Calculated properties

r²SCAN run on Ti2MnFe in Fm-3m (remark: doubtful) finished: atomic volume = 13 Å³/atom
PBEsol run on Na2SnMoN4 in I-4 finished: atomic volume = 15 Å³/atom
SevenNet-l3i5 (machine-learned potential) run on Zr3PO in No. 161, R3 order with 100% unlike pairs (remark: doubtful: it relaxed to a cell whose proportions differ from the given one's by over 8%) finished: atomic volume = 17 Å³/atom
PBEsol run on MnRu8Pt2Pd in No. 38 (remark: not the ground state) finished: atomic volume = 14 Å³/atom
SG4 run on LaAg2O4 in No. 88 finished: atomic volume = 13 Å³/atom
r²SCAN run on Hf5Cd4Al in P4/mmm, +1.5% biaxial strain in the (001) plane finished: atomic volume = 20 Å³/atom
optB88-vdW run on Zn4SeTe2S in No. 8, -0.8% uniaxial strain along [001] finished: atomic volume = 25 Å³/atom
r2SCAN+rVV10 run on W3Se2Te4 in No. 187, -1% biaxial strain in the (0001) plane finished: atomic volume = 24 Å³/atom
SCAN+rVV10 run on Au5Cu3 in No. 107 finished: atomic volume = 15 Å³/atom
PBEsol run on LiAs3O8 in C2/m, +3% biaxial strain in the (001) plane finished: atomic volume = 13 Å³/atom
r2SCAN+rVV10 run on C3H6CrN2O6 in No. 11, at 2 GPa finished: atomic volume = 9 Å³/atom
PET-OMat-S (machine-learned potential) run on β-silicon nitride in No. 176, -0.8% uniaxial strain along [0001] finished: atomic volume = 11 Å³/atom; vs observed: unstrained Si3N4 (P63/m): volume = 10.39 Å³/atom (200 K, diffraction)
PET-MAD-S 1.6 (machine-learned potential) run on BaAgF6 in No. 12 finished: atomic volume = 15 Å³/atom
MACE-MPA-0 (machine-learned potential) run on RbLiIrCl6 in P312 finished: atomic volume = 30 Å³/atom
BLYP run on BaLaPt in No. 129 finished: atomic volume = 36 Å³/atom
GFN1-xTB (tight binding) run on Si2C3 in C2/m, -1% uniaxial strain along [100] finished: atomic volume = 10 Å³/atom